Relaxed structures from a DFT study of Gd on Si's site in Si3N4 (P31c)

They can include metastable forms and reference structures, such as a clean host or a free molecule. Learned potentials proposed many of the starting structures, and made any amorphous part.

A periodic cell (GdN48Si35, charge -3), relaxed in HSE06 with forces of up to 0.28 eV/Å left:
84
Lattice="3.8763 -6.7139 5.6197 -7.7525 0 5.6197 -3.8763 -6.7139 -5.6197" pbc="T T T"
N -3.737 -6.754 -3.978
Si -5.102 -7.586 -3.237
N -2.566 -8.944 -2.63
N -2.526 -4.571 -2.598
N -6.332 -6.614 -2.486
Si -3.819 -8.28 -1.425
N -8.783 -6.368 -1.275
N -1.024 -6.337 -1.285
N -1.127 -2.614 -1.262
N -3.913 -6.446 -1.12
Si -5.533 -5.971 -1.077
Si -2.534 -5.491 -1.138
N -5.743 -4.271 -1.116
Gd -1.6 -10.2 -0.127
Si -6.144 -9.68 0.007
Si -7.94 -7.252 -0.035
Si -0.229 -7.231 -0.026
Si -5.221 -3.15 0.043
Si -2.286 -2.797 0.05
N -2.957 -8.523 0.093
N -6.333 -6.694 0.256
N -2.636 -4.489 0.252
N -5.62 -9.024 1.55
Si -2.681 -7.771 1.542
N -8.705 -7.034 1.517
N -1.105 -7.029 1.477
N -5.01 -4.005 1.532
Si -10.204 -7.883 1.636
Si -3.578 -4.968 1.632
N -1.686 -2.362 1.608
Si 0.329 -11.767 1.718
Si -5.54 -7.283 1.662
N -3.962 -6.624 1.715
N -1.085 -10.914 1.892
N -0.02 -4.588 2.381
N -3.867 -11.155 2.476
N -7.719 -4.455 2.465
Si 1.554 -3.91 2.602
Si -4.064 -12.841 2.802
Si -5.228 -10.155 2.806
Si -0.261 -6.269 2.779
Si -7.977 -6.134 2.807
Si -6.168 -3.796 2.769
Si -1.339 -3.571 2.822
Si -9.057 -3.407 2.794
Si -2.314 -10.497 2.908
N -6.496 -11.321 3.01
N -2.724 -8.799 2.976
N 1.293 -6.991 2.974
N -2.664 -4.646 3.031
N -6.537 -2.122 2.999
N -6.353 -6.683 3.051
N 2.372 -4.749 3.773
N -5.007 -9.367 4.34
N -1.08 -6.438 4.317
Si 2.206 -6.32 4.313
N -5.535 -4.377 4.267
Si -6.484 -12.311 4.447
Si -3.573 -8.397 4.433
N -1.089 -2.954 4.421
N -3.917 -6.711 4.48
Si -5.524 -6.105 4.454
Si -2.581 -5.613 4.457
Si -7.402 -1.712 4.451
N -7.635 -8.814 5.207
N -3.796 -2.215 5.225
N 0.021 -8.879 5.338
Si -5.147 -3.24 5.499
Si -6.208 -9.596 5.587
Si -0.15 -7.163 5.624
N 1.401 -6.576 5.748
N -6.655 -11.275 5.82
N -2.629 -8.73 5.838
N -6.417 -2.106 5.784
N -6.345 -6.625 5.859
N -2.707 -4.622 5.858
N -5.031 -4.075 6.969
N -5.495 -9.054 7.086
Si -5.537 -7.327 7.213
N -1.021 -6.969 7.159
Si -2.559 -7.769 7.264
N -3.919 -6.704 7.291
Si -3.625 -5.005 7.286
N -3.858 -6.778 10.049

A periodic cell (GdN48Si35, charge -5), relaxed in HSE06:
84
Lattice="3.8763 -6.7139 5.6197 -7.7525 0 5.6197 -3.8763 -6.7139 -5.6197" pbc="T T T"
N -3.77 -6.785 -3.895
Si -5.063 -7.634 -3.064
N -2.542 -9.041 -2.747
N -2.566 -4.561 -2.595
N -6.339 -6.579 -2.47
N -8.798 -6.365 -1.301
N -1.053 -6.371 -1.294
N -1.109 -2.62 -1.244
N -3.993 -6.345 -1.069
Si -2.56 -5.503 -1.145
Si -4.242 -8.222 -1.011
Si -5.601 -5.913 -1.02
Gd -2.145 -10.405 -0.138
Si -5.94 -9.491 -0.061
Si -0.302 -7.362 -0.054
Si -7.962 -7.213 -0.024
Si -5.183 -3.11 0.04
N -2.916 -8.414 0.11
Si -2.228 -2.807 0.105
N -2.606 -4.484 0.253
N -6.476 -6.448 0.359
N -1.095 -7.06 1.486
N -8.747 -7.024 1.516
N -4.99 -3.976 1.523
N -5.659 -9.015 1.64
Si -2.677 -7.741 1.583
Si -5.554 -7.272 1.59
Si -3.555 -4.95 1.634
Si 0.281 -11.777 1.707
Si -10.219 -7.93 1.657
N -3.973 -6.595 1.731
N -1.609 -2.372 1.669
N -1.125 -10.88 1.823
N 0.073 -4.681 2.237
N -3.866 -11.117 2.475
N -7.734 -4.458 2.494
Si 1.629 -3.929 2.515
Si -0.224 -6.304 2.744
Si -4.065 -12.816 2.801
Si -5.254 -10.136 2.849
Si -7.985 -6.154 2.802
Si -6.171 -3.805 2.752
Si -1.159 -3.646 2.835
Si -9.08 -3.417 2.804
Si -2.3 -10.455 2.901
N -6.485 -11.343 3.002
N -2.741 -8.771 3.003
N 1.33 -7.027 2.958
N -6.356 -6.684 3.035
N -2.593 -4.634 2.997
N -6.536 -2.126 2.971
N 2.454 -4.736 3.72
Si 2.238 -6.296 4.25
N -5.51 -4.374 4.237
N -1.08 -6.47 4.273
Si -6.495 -12.316 4.442
N -5.038 -9.366 4.396
Si -5.531 -6.115 4.436
Si -7.374 -1.725 4.44
N -1.859 -10.914 4.488
Si -3.599 -8.378 4.454
N -3.904 -6.68 4.486
Si -2.545 -5.558 4.455
N -0.774 -3.37 4.478
N -3.724 -2.163 5.186
N -7.802 -8.977 5.256
N 0.086 -8.841 5.39
Si -5.056 -3.217 5.452
Si -6.309 -9.635 5.605
Si -0.136 -7.113 5.599
N 1.354 -6.387 5.67
N -6.348 -2.084 5.73
N -6.614 -11.342 5.848
N -2.599 -8.701 5.83
N -6.373 -6.733 5.8
N -2.646 -4.553 5.831
N -4.984 -4.129 6.873
N -5.516 -9.08 7.087
N -1.008 -6.941 7.143
Si -5.529 -7.353 7.171
Si -3.563 -4.992 7.218
Si -2.544 -7.752 7.257
N -3.907 -6.704 7.268
N -3.856 -6.799 10.051

A periodic cell (GdN48Si35, charge -4, net moment 1 μB), relaxed in HSE06 with forces of up to 0.18 eV/Å left:
84
Lattice="3.8763 -6.7139 5.6197 -7.7525 0 5.6197 -3.8763 -6.7139 -5.6197" pbc="T T T"
N -3.874 -6.782 -3.963
N -2.679 -8.887 -2.608
N -6.354 -6.72 -2.593
N -2.545 -4.681 -2.601
N -5.061 -9.363 -1.263
N -1.15 -2.682 -1.28
Si -3.596 -8.426 -1.165
N -3.905 -6.677 -1.202
N -8.75 -6.374 -1.243
N -1.026 -6.373 -1.231
Si -5.536 -6.148 -1.163
Si -2.565 -5.567 -1.12
N -5.757 -4.439 -1.142
Gd -1.414 -10.297 -0.251
Si -6.196 -9.649 0.029
Si -7.957 -7.26 0.006
Si -0.182 -7.236 0.033
Si -2.342 -2.71 0.022
Si -5.319 -3.316 0.05
N -6.319 -6.755 0.25
N -2.693 -4.523 0.235
N -2.829 -8.666 0.275
N -8.768 -7.047 1.544
N -5.601 -9.028 1.569
Si -10.304 -7.881 1.621
N -1.037 -7.037 1.562
N -5.042 -4.096 1.559
N -1.652 -2.422 1.622
Si 0.292 -11.785 1.694
Si -2.588 -7.806 1.661
Si -5.509 -7.293 1.682
N -3.907 -6.665 1.725
Si -3.55 -4.988 1.665
Si -1.62 -0.691 1.687
N -1.052 -10.854 1.888
N -3.809 -11.185 2.448
N -0.016 -4.575 2.48
N -7.753 -4.502 2.458
Si 1.571 -3.901 2.689
Si -4.118 -12.85 2.808
Si -5.166 -10.186 2.796
Si -7.998 -6.175 2.844
Si -6.207 -3.837 2.778
Si -9.098 -3.466 2.807
Si -2.282 -10.521 2.905
Si -0.21 -6.248 2.881
Si -1.325 -3.537 2.865
N -6.323 -11.41 2.993
N -6.56 -2.159 3.009
N -2.679 -8.825 3.068
N 1.338 -6.915 3.111
N -6.346 -6.69 3.068
N -2.641 -4.638 3.083
N -5.563 -4.39 4.265
N -4.964 -9.41 4.352
N -1.065 -6.446 4.403
Si -7.464 -1.712 4.43
Si -6.462 -12.33 4.455
Si -3.571 -8.409 4.479
N -3.904 -6.718 4.506
Si -5.52 -6.111 4.502
Si 2.233 -6.075 4.502
Si -2.584 -5.585 4.556
N -7.536 -8.764 5.146
N -3.839 -2.195 5.219
N -0.127 -9.056 5.26
Si -5.206 -3.205 5.464
Si -6.172 -9.592 5.6
Si -0.248 -7.376 5.626
N -6.643 -11.28 5.826
N 1.47 -7.334 5.788
N -6.481 -2.082 5.77
N -2.671 -8.817 5.885
N -6.326 -6.597 5.934
N -2.73 -4.576 5.913
N -5.119 -3.98 6.91
N -5.541 -9.059 7.141
N -1.028 -7.046 7.168
Si -2.603 -7.793 7.283
Si -5.54 -7.311 7.324
N -3.924 -6.711 7.305
Si -3.83 -4.945 7.56
N -4.89 -4.772 9.009
N -3.84 -6.78 10.087

A periodic cell (GdN48Si35, charge -2, net moment 1 μB), relaxed in DD-RSH-CAM with forces of up to 0.14 eV/Å left:
84
Lattice="3.8763 -6.7139 5.6197 -7.7525 0 5.6197 -3.8763 -6.7139 -5.6197" pbc="T T T"
N -3.713 -6.883 -4.002
Si -5.453 -7.014 -3.946
Si -3.478 -5.208 -3.885
N -2.634 -8.935 -2.565
N -2.56 -4.593 -2.585
N -6.419 -6.794 -2.49
N -5.028 -9.325 -1.295
N -3.91 -6.621 -1.251
N -1.032 -6.367 -1.252
N -1.149 -2.622 -1.257
Si -3.599 -8.34 -1.199
N -8.814 -6.382 -1.227
Si -5.54 -6.068 -1.174
N -5.637 -4.336 -1.209
Si -2.56 -5.548 -1.137
Si -6.144 -9.577 0.005
Si -7.947 -7.251 0.006
Si -0.205 -7.211 0.029
Si -5.245 -3.228 0.02
Gd -1.401 -10.23 0.114
Si -2.3 -2.818 0.054
N -2.839 -8.593 0.231
N -6.319 -6.707 0.238
N -2.686 -4.522 0.235
N -1.082 -6.987 1.53
N -5.034 -4.037 1.541
N -1.676 -2.224 1.547
N -5.576 -9.005 1.56
N -8.72 -7.066 1.563
Si -10.209 -7.967 1.655
Si -2.626 -7.792 1.664
Si -5.509 -7.261 1.665
N -3.919 -6.624 1.712
Si -3.574 -4.959 1.663
N -1.253 -11.697 1.873
N -0.044 -4.503 2.442
N -3.862 -11.186 2.522
N -7.731 -4.482 2.514
Si 1.546 -3.91 2.7
Si -2.243 -10.524 2.788
Si -5.19 -10.147 2.83
Si -7.967 -6.164 2.845
Si -0.257 -6.19 2.806
Si -6.173 -3.813 2.797
Si -9.062 -3.428 2.82
Si -1.352 -3.395 2.775
Si -4.112 -12.861 2.859
N -6.487 -11.314 3.033
N 1.3 -6.933 2.991
N -2.629 -4.563 3.038
N -6.557 -2.141 3.026
N -2.753 -8.783 3.067
N -6.33 -6.674 3.061
N 2.246 -4.714 3.959
Si 2.215 -6.32 4.317
N -5.522 -4.379 4.296
N -5.003 -9.365 4.375
N -1.041 -6.385 4.36
Si -6.491 -12.305 4.464
Si -3.579 -8.383 4.484
N -3.885 -6.674 4.512
Si -5.501 -6.1 4.472
Si -2.563 -5.558 4.459
Si -7.412 -1.737 4.479
N -0.013 -8.926 5.34
N -7.579 -8.786 5.285
N -3.829 -2.21 5.287
Si -6.163 -9.584 5.632
Si -0.233 -7.248 5.644
Si -5.148 -3.272 5.556
N 1.416 -6.753 5.785
N -2.663 -4.546 5.846
N -6.432 -2.166 5.811
N -6.658 -11.273 5.857
N -2.627 -8.769 5.863
N -6.323 -6.6 5.886
N -5.475 -9.045 7.134
N -5.018 -4.072 7.064
Si -5.522 -7.309 7.236
N -1.045 -6.984 7.178
Si -2.572 -7.802 7.286
N -3.898 -6.69 7.303
Si -3.571 -4.988 7.276
N -3.874 -6.783 10.075

A periodic cell (GdN48Si35, charge -3), relaxed in DD-RSH-CAM:
84
Lattice="3.8763 -6.7139 5.6197 -7.7525 0 5.6197 -3.8763 -6.7139 -5.6197" pbc="T T T"
N -3.735 -6.752 -3.975
Si -5.099 -7.584 -3.233
N -2.577 -8.951 -2.641
N -2.516 -4.579 -2.601
N -6.332 -6.611 -2.487
Si -3.823 -8.276 -1.428
N -8.783 -6.373 -1.272
N -1.021 -6.338 -1.279
N -1.128 -2.611 -1.258
N -3.911 -6.442 -1.126
Si -5.53 -5.973 -1.079
Si -2.533 -5.492 -1.139
N -5.738 -4.273 -1.115
Gd -1.592 -10.198 -0.112
Si -6.148 -9.679 0.011
Si -7.94 -7.252 -0.028
Si -0.223 -7.232 -0.022
Si -5.222 -3.155 0.047
N -2.956 -8.517 0.081
Si -2.288 -2.796 0.056
N -2.645 -4.486 0.247
N -6.33 -6.704 0.25
Si -2.681 -7.773 1.532
N -8.706 -7.033 1.522
N -1.106 -7.024 1.478
N -5.013 -4.006 1.537
N -5.616 -9.026 1.552
Si -10.206 -7.882 1.635
Si -3.58 -4.968 1.63
N -1.683 -2.361 1.611
Si 0.329 -11.767 1.721
Si -5.536 -7.283 1.658
N -3.958 -6.625 1.709
N -1.087 -10.924 1.902
N -0.023 -4.585 2.397
N -3.868 -11.157 2.497
N -7.717 -4.455 2.483
Si 1.552 -3.916 2.602
Si -4.065 -12.843 2.807
Si -5.227 -10.155 2.812
Si -0.26 -6.267 2.778
Si -7.977 -6.132 2.814
Si -6.169 -3.795 2.775
Si -1.341 -3.567 2.826
Si -9.055 -3.409 2.801
Si -2.313 -10.499 2.914
N -6.492 -11.326 3.004
N -2.731 -8.801 2.969
N 1.297 -6.979 2.957
N -6.349 -6.672 3.041
N -2.658 -4.651 3.024
N -6.547 -2.124 2.995
N 2.368 -4.746 3.774
N -5.008 -9.366 4.345
N -1.082 -6.438 4.314
Si 2.206 -6.317 4.298
N -5.534 -4.375 4.269
Si -6.485 -12.312 4.443
Si -3.572 -8.397 4.429
Si -5.52 -6.105 4.447
N -1.101 -2.944 4.421
N -3.914 -6.711 4.472
Si -2.582 -5.613 4.452
Si -7.403 -1.709 4.45
N -7.63 -8.813 5.223
N -3.8 -2.215 5.247
N 0.018 -8.881 5.355
Si -5.15 -3.241 5.505
Si -6.206 -9.593 5.594
Si -0.153 -7.166 5.62
N 1.395 -6.582 5.723
N -6.661 -11.274 5.815
N -2.621 -8.726 5.831
N -6.338 -6.629 5.848
N -6.41 -2.099 5.779
N -2.716 -4.62 5.851
N -5.034 -4.078 6.971
N -5.49 -9.057 7.091
Si -5.535 -7.329 7.203
N -1.021 -6.969 7.158
Si -2.559 -7.769 7.261
N -3.918 -6.705 7.283
Si -3.626 -5.006 7.281
N -3.86 -6.777 10.042

A periodic cell (GdN48Si35, charge -4, net moment 1 μB), relaxed in DD-RSH-CAM:
84
Lattice="3.8763 -6.7139 5.6197 -7.7525 0 5.6197 -3.8763 -6.7139 -5.6197" pbc="T T T"
N -3.872 -6.78 -3.969
N -2.688 -8.883 -2.623
N -6.348 -6.717 -2.593
N -2.54 -4.681 -2.602
N -5.061 -9.362 -1.264
N -1.149 -2.675 -1.276
Si -3.595 -8.426 -1.17
N -3.904 -6.676 -1.208
N -8.749 -6.378 -1.242
N -1.023 -6.374 -1.231
Si -5.531 -6.145 -1.163
Si -2.563 -5.568 -1.123
N -5.752 -4.436 -1.14
Gd -1.413 -10.303 -0.252
Si -6.194 -9.65 0.029
Si -7.954 -7.26 0.008
Si -0.182 -7.237 0.034
Si -2.343 -2.706 0.029
Si -5.319 -3.316 0.054
N -6.315 -6.76 0.245
N -2.702 -4.525 0.23
N -2.819 -8.651 0.263
N -8.765 -7.043 1.545
N -5.598 -9.03 1.57
Si -10.303 -7.875 1.613
N -1.038 -7.037 1.561
N -5.045 -4.096 1.562
N -1.649 -2.424 1.626
Si 0.291 -11.785 1.701
Si -2.59 -7.805 1.653
Si -5.507 -7.294 1.679
N -3.907 -6.665 1.72
Si -3.553 -4.989 1.662
Si -1.617 -0.693 1.686
N -1.068 -10.882 1.891
N -3.817 -11.188 2.476
N -0.016 -4.577 2.494
N -7.75 -4.5 2.48
Si 1.565 -3.896 2.684
Si -4.112 -12.857 2.813
Si -5.173 -10.187 2.804
Si -7.994 -6.173 2.847
Si -6.205 -3.835 2.784
Si -9.095 -3.465 2.815
Si -2.286 -10.527 2.909
Si -0.211 -6.25 2.88
Si -1.324 -3.538 2.868
N -6.339 -11.401 3
N -6.569 -2.16 3.001
N -2.689 -8.831 3.057
N 1.336 -6.916 3.099
N -6.34 -6.681 3.061
N -2.633 -4.646 3.075
N -5.558 -4.385 4.269
N -4.967 -9.406 4.355
N -1.062 -6.451 4.403
Si -7.461 -1.709 4.426
Si -6.459 -12.33 4.456
Si -3.57 -8.41 4.473
N -3.901 -6.718 4.5
Si -5.515 -6.108 4.498
Si 2.234 -6.08 4.485
Si -2.581 -5.587 4.55
N -7.534 -8.766 5.169
N -3.837 -2.194 5.235
N -0.128 -9.056 5.284
Si -5.202 -3.202 5.469
Si -6.171 -9.592 5.607
Si -0.247 -7.377 5.633
N -6.649 -11.28 5.826
N 1.469 -7.341 5.793
N -6.471 -2.072 5.76
N -2.666 -8.811 5.876
N -6.321 -6.604 5.925
N -2.733 -4.574 5.9
N -5.12 -3.97 6.913
N -5.535 -9.063 7.143
N -1.03 -7.046 7.173
Si -2.606 -7.793 7.278
Si -5.54 -7.314 7.318
N -3.926 -6.711 7.302
Si -3.842 -4.946 7.567
N -4.912 -4.782 8.999
N -3.839 -6.778 10.079

A periodic cell (GdN48Si35, charge -5), relaxed in DD-RSH-CAM:
84
Lattice="3.8763 -6.7139 5.6197 -7.7525 0 5.6197 -3.8763 -6.7139 -5.6197" pbc="T T T"
N -3.765 -6.786 -3.891
Si -5.06 -7.632 -3.063
N -2.544 -9.05 -2.771
N -2.557 -4.567 -2.597
N -6.338 -6.58 -2.464
N -8.799 -6.367 -1.296
N -1.051 -6.368 -1.29
N -1.112 -2.615 -1.242
N -3.993 -6.339 -1.068
Si -2.561 -5.502 -1.143
Si -4.249 -8.213 -1.002
Si -5.599 -5.913 -1.017
Gd -2.127 -10.4 -0.134
Si -5.949 -9.491 -0.055
Si -0.296 -7.353 -0.049
Si -7.962 -7.212 -0.016
Si -5.184 -3.113 0.045
N -2.92 -8.41 0.109
Si -2.231 -2.805 0.109
N -2.616 -4.479 0.251
N -6.474 -6.454 0.357
N -1.097 -7.057 1.486
N -8.747 -7.021 1.521
N -4.994 -3.978 1.528
N -5.652 -9.019 1.643
Si -10.217 -7.929 1.65
Si -2.678 -7.74 1.58
Si -5.553 -7.273 1.589
Si -3.558 -4.952 1.633
Si 0.284 -11.779 1.712
N -3.972 -6.596 1.727
N -1.609 -2.373 1.673
N -1.125 -10.894 1.84
N 0.068 -4.68 2.251
N -3.864 -11.123 2.494
N -7.732 -4.456 2.509
Si 1.628 -3.936 2.507
Si -0.225 -6.303 2.743
Si -4.064 -12.82 2.809
Si -7.984 -6.151 2.807
Si -6.172 -3.804 2.757
Si -1.165 -3.647 2.836
Si -9.078 -3.418 2.809
Si -2.3 -10.461 2.911
Si -5.251 -10.139 2.853
N 1.332 -7.016 2.94
N -6.481 -11.349 2.995
N -2.745 -8.778 2.998
N -6.353 -6.673 3.029
N -2.59 -4.643 2.99
N -6.545 -2.127 2.966
N 2.446 -4.738 3.713
Si 2.237 -6.296 4.233
N -5.509 -4.372 4.238
N -1.081 -6.468 4.272
Si -6.495 -12.316 4.439
N -5.036 -9.366 4.397
Si -5.526 -6.114 4.43
Si -2.546 -5.559 4.45
Si -7.376 -1.721 4.436
N -1.856 -10.916 4.494
Si -3.596 -8.379 4.451
N -3.902 -6.682 4.479
N -0.795 -3.351 4.473
N -3.731 -2.163 5.207
N -7.788 -8.964 5.27
N 0.082 -8.843 5.402
Si -5.061 -3.218 5.457
Si -6.303 -9.633 5.61
Si -0.14 -7.117 5.596
N 1.35 -6.398 5.646
N -6.345 -2.076 5.721
N -6.625 -11.339 5.842
N -2.592 -8.697 5.825
N -6.364 -6.734 5.792
N -2.654 -4.554 5.824
N -4.984 -4.135 6.871
N -5.514 -9.082 7.092
N -1.005 -6.941 7.145
Si -5.525 -7.355 7.164
Si -3.563 -4.995 7.212
Si -2.543 -7.754 7.254
N -3.904 -6.706 7.26
N -3.858 -6.796 10.041
